{"formula": "trigonal Mg₃MnO₆Zn₂", "sg": "P3m1, no. 156", "case": "25% unlike-species pairs, P3m1 ordering", "xc": "r2SCAN", "remark": "not the ground state", "volume [Å³ per atom]": 12.1}
{"formula": "Mn", "sg": "Fm-3m", "xc": "PBE", "volume [Å³ per atom]": 10.8, "observed": "Mn (I-43m): volume = 12.21 Å³/atom (298 K, diffraction)"}
{"formula": "hexagonal CO₂ (carbon dioxide)", "sg": "P6₂22, no. 180", "xc": "PBE", "volume [Å³ per atom]": 8.3, "observed": "CO2 (Pa-3): volume = 14.82 Å³/atom (150 K, diffraction)"}
{"formula": "tetragonal Mg₃O₄Zn", "sg": "P4/mmm, no. 123", "xc": "PET-OMat-S (machine-learned potential)", "volume [Å³ per atom]": 9.8}